First-principles data

beta-lithium antimonide, [111] axis strained uniaxially by -1.5%; DFT (PBEsol); volume 16.8 Å³/atom; vs measured: unstrained Li3Sb (Fm-3m): volume 17.64 Å³/atom (diffraction)
alpha-aluminium fluoride; PET-OMAD-S (machine-learned potential); volume 11.2 Å³/atom; vs measured: volume 10.90 Å³/atom (diffraction)
trigonal AuCuSn₂ in P3̄m1, no. 164; DFT (PBEsol); volume 20.3 Å³/atom
B1 silver(I) chloride; PBE+D4; volume 21.3 Å³/atom; vs measured: volume 21.33 Å³/atom (diffraction)
marcasite-type ruthenium diarsenide, ε_biax = -1% in the (001) plane; DFT (PBEsol); volume 16.3 Å³/atom; vs measured: unstrained RuAs2 (Pnnm): volume 16.61 Å³/atom (diffraction)
A15 Ta₃Si in Pm3̄n, no. 223; DFT (PBEsol); volume 16.3 Å³/atom
NaTaN2 in R-3m; DFT (PBEsol); volume 11.8 Å³/atom
beta1-Cu3Al in Fm-3m, at 5 GPa; EAM (force field); volume 11.0 Å³/atom